Ti3IrO (Cmcm) | TASK | D(E) averaged from about 0.4 eV below to about 0.4 eV above EF 0.586 states/eV per atom
LaPtPdGa2 (P4/nmm) | PET-OMat-S (machine-learned potential) | compression modulus 105 GPa
Pd4Cu5 (I4/mmm), (110) surface, 22.6 Å film | DFT (r2SCAN) | avg. NN distance rNN 2.596 angstrom | film thickness t from the outermost nuclear positions 21.06 angstrom | shortest interatomic distance 2.570 angstrom
Lu2SiO5 (P21/c) | N12-SX | calculated maximum gap around the Fermi energy 6.044 eV | calculated energy of the lowest unoccupied state relative to the highest occupied state 6.044 eV; vs experiment: Lu2SiO5 (C2/c): optical gap 6.6 eV (8 K)
Na2TlPS4 (100) surface (I-42m), 10.6 Å film | DFT-LDA | conduction band minimum below the vacuum level 3.30 eV
YPtSn (10-10) surface (P-62m), 19.3 Å film | hybrid DFT (HSE06) | D(E) averaged from about 0.2 eV below to about 0.2 eV above EF 0.358 states/eV per atom
Sr2CaCr3Ni3P6 (F222) | MACE-MPA-0 (machine-learned potential) | Voigt–Reuss–Hill shear modulus 30.14 GPa | polycrystalline Young's modulus (Hill) 78.52 GPa | frequency of the highest optical mode at Γ in the computed cell 299.2 cm⁻¹ | energy of mixing ΔE_mix (reference states: SrCrNiP2 and CaCrNiP2, both in space group I-4m2) 8.766 meV/atom | Poisson's ratio from the Hill-averaged bulk and shear moduli 0.303 | longitudinal wave velocity of the polycrystalline aggregate 4.749 km s⁻¹
MgPb2S3 (P-3m1) | PET-MAD-S 1.6 (machine-learned potential) | minimum optical phonon frequency ω_min at the Γ point (imaginary modes negative) 45.10 cm⁻¹